Computed values

compound	symmetry	case	functional	speed of sound (longitudinal, polycrystalline) [km/s]	polycrystalline shear wave velocity [km/s]	θD from elastic constants [K]	experiment
zinc blende ZnTe	-	-1.5% (110) biaxial strain	DFT-PBEsol	3.889	2.035	224.8	unstrained ZnTe (F-43m): longitudinal speed of sound 3.8 km/s (298 K), Debye temperature 223 K
cubic barium chloride	Fm-3m, cubic	-	PET-OMAD-S (machine-learned potential)	3.457	1.552	164.6	-
tetragonal lead titanate	P4mm, tetragonal	-1% (001) biaxial strain	DFT-PBEsol	3.928	2.229	314.8	unstrained PbTiO3 (P4mm): Debye temperature 337 K (polycrystal, calorimetric, specific heat)
Zr2CN	P4/mmm, tetragonal	-	DFT-PBEsol	8.370	5.054	721.2	-
antiperovskite Ti3InC	-	-	PET-OMAD-S (machine-learned potential)	6.447	3.610	487.2	-
A15 V3Sb	Pm-3n	-	PET-OMAD-S (machine-learned potential)	6.063	3.274	446.7	-
rock-salt ZrB	Fm-3m	-	PET-OMAD-S (machine-learned potential)	6.441	3.715	504.8	-
rock salt magnesium oxide	-	-	DFT-PBE	9.394	5.821	898.4	longitudinal speed of sound 9.71 km/s (298 K), transverse speed of sound 6.04 km/s (isotropic average), Debye temperature 946 K (periclase, single crystal)
half-Heusler HfPtGe	F-43m	-	PET-OMAD-S (machine-learned potential)	4.249	2.120	265.6	-
CsAu (cesium auride)	Pm-3m, cubic	-0.5% (001) biaxial strain	DFT-PBEsol	1.872	1.041	105.0	unstrained CsAu (CsCl type, Pm-3m): Debye temperature 72 K (4.2 K, from recoil-free fraction relative to metallic Au, at 1 bar, 197Au Mössbauer spectroscopy)
TiSiC2	R3m, rhombohedral	[1-100] axis strained uniaxially by +1%	DFT-PBEsol	8.763	4.300	634.5	-
rock salt niobium carbide	Fm-3m, cubic	at p = 2.5 GPa	PET-OMAD-S (machine-learned potential)	7.596	4.162	622.5	NbC (NaCl type, Fm-3m) at ambient pressure: Debye temperature 740 K (from elastic constants)